DFT results

HSE06 run on lanthanum silver telluride LaAgTe2 [P21/c] finished: formation energy = -1.3 eV atom⁻¹
r2SCAN run on palladium tungsten oxide Pd2WO4 [C2/c] finished: magnetic moment = 0.0 Bohr magnetons per atom
HSE06 run on Se8S [C2] finished: calculated smallest valence-to-conduction band separation at the same k-point = 1.89 eV
r2SCAN run on magnesium zinc antimonide Mg2ZnSb2 [P3m1] finished: formation energy = -0.3 eV atom⁻¹
r2SCAN+rVV10 run on chalcopyrite MgGeSb2 finished: elastic shear modulus = 20 GPa, Young's modulus E = 53 GPa
r2SCAN+rVV10 run on silver tetraiodozincate [Fd-3m] finished: theoretical density = 5.90 g/cm3, decomposition energy (negative if stable) = 37 meV atom⁻¹, E_coh = 2.38 eV atom⁻¹
r2SCAN+DMFT at 600 K with J = 0.7 eV and a fixed double counting run on titanium tantalum iron silicide Ti4Ta4Fe15Si9 [F-43m], j: 0.7, double counting: fixed, bands: r2scan, kelvin: 600 finished: sensitivity of the electrical resistivity to a factor-of-ten decrease in the assumed scattering rate = 16 %, electronic thermal conductivity κe in the paramagnetic state at 600 K from DMFT = 3.5 W/mK
r2SCAN run on magnesium orthosilicate [Cmc21] finished: mean atomic volume = 9 Å³/atom [measured: Mg2SiO4 (Pnma): volume = 10.37 Å³/atom (diffraction)]
r2SCAN run on silver lead oxide AgPbO2 [R-3m] finished: absolute reflectance anisotropy between polarizations at 633 nm = 6 points, CIELAB a* − b* = 1.0
r2SCAN run on sodium indium tin germanide NaInSn3Ge2 [P21212] finished: elastic shear modulus = 24 GPa, Young's modulus E = 61 GPa
HSE06 run on Mo3Al4Mn2Mg2O16 [P63mc] (remark: the magnetic order is undecided) finished: maximum on-site magnetic moment = 4.10 μ_B, magnetization = 0.00 T, E(lowest non-FM order) − E(FM) = -20 meV per magnetic atom
r2SCAN run on intermetallic NdRhSn [P-62m] finished: K0 = 108 GPa